Calculated properties

compound, space group, method, remark, bulk modulus [GPa], experimental value
monoclinic K₄AgAuSb₂, "C2/m, no. 12", PET-MAD-S 1.6 (machine-learned potential), -, 17, -
orthorhombic TiVW₂N₂, "Imm2, no. 44", PET-OMAD-S (machine-learned potential), -, 263, -
Au4Al5Ga3, P-43m, SevenNet-l3i5 (machine-learned potential), -, 87, -
monoclinic InGa₃Se₄, "P2₁/m, no. 11", PET-OMAD-S+D3(BJ) (machine-learned potential), -, 37, -
monoclinic Mo₄S₄Se₃Te, "Pm, no. 6", GFN1-xTB (tight binding), doubtful: it relaxed to a cell whose proportions differ from the given one's by over 8%, 55, -
Au6Cu, R-3m, EAM (force field), -, 178, -
orthorhombic MoW₂Al, "Imm2, no. 44", PET-MAD-S 1.6 (machine-learned potential), -, 210, -
ScInN2, C2/m, DFT-PBEsol, -, 195, -
monoclinic Al₆AsP₂Sb₃, "Cm, no. 8", SevenNet-l3i5 (machine-learned potential), -, 58, -
monoclinic Mg₂Zn₃CdO₆, "Cm, no. 8", SevenNet-l3i5 (machine-learned potential), -, 117, -
tetragonal NaKCl₂, "P4/mmm, no. 123", DFT-PBEsol, -, 22, -
rhombohedral Ca₃CoTiO₆, "R-3c, no. 167", CHGNet 0.3.0 (machine-learned potential), -, 103, -
monoclinic Ag₂In₂SeS₃, "C2, no. 5", SevenNet-0 (machine-learned potential), -, 47, -
tetragonal FeCu, "P4/mmm, no. 123", DFT-PBEsol, -, 166, -
Cd4S3O, Pm-3m, DFT-r2SCAN, -, 91, -
monoclinic Pt₂Pd₂GeSi₃, "Pm, no. 6", PET-OMAD-S (machine-learned potential), -, 166, -
rhombohedral AlInGa₂O₆, "R3, no. 146", MACE-MPA-0 (machine-learned potential), -, 186, -
monoclinic MoSeTe, "Cm, no. 8", PET-OMat-S+D3(BJ) (machine-learned potential), -, 54, -
cadmium telluride, -, optB88-vdW, -, 38, "bulk modulus = 42 GPa (zincblende, powder, high-pressure XRD)"
monoclinic In₄Ga₄Sb₇As, "Pm, no. 6", PET-MAD-S 1.6 (machine-learned potential), -, 46, -
Si3Ge2Sn, Imm2, PET-OMAD-S (machine-learned potential), -, 69, -
Th2Zn, I4/mcm, DFT-PBEsol, -, 76, -
triclinic SnPbSi₃Ge₅, "P1, no. 1", PET-MAD-S 1.6 (machine-learned potential), -, 63, -
rhombohedral Sc₂InGaO₆, "R3, no. 146", SevenNet-l3i5 (machine-learned potential), -, 168, -
orthorhombic TaNb₂CN₂, "Imm2, no. 44", DFT-PBE, -, 291, -
zinc-blende SiGe, -, WC, -, 82, -
Cd5SSe4, R3m, DFT-PBE, -, 47, -
B2 LiMg, Pm-3m, DFT-PBEsol, -, 26, -
rhombohedral ScInGa₂O₆, "R3, no. 146", MACE-MPA-0 (machine-learned potential), -, 176, -
cubic TaFe₃, "Fm-3m, no. 225", DFT-r2SCAN, -, 173, -
hexagonal Ti₃VWSi₃, "P6₃22, no. 182", PET-MAD-S 1.6 (machine-learned potential), -, 164, -
orthorhombic In₂B₂As₃P, "Fmm2, no. 42", MACE-MPA-0 (machine-learned potential), doubtful: it relaxed to a cell whose proportions differ from the given one's by over 8%, 67, -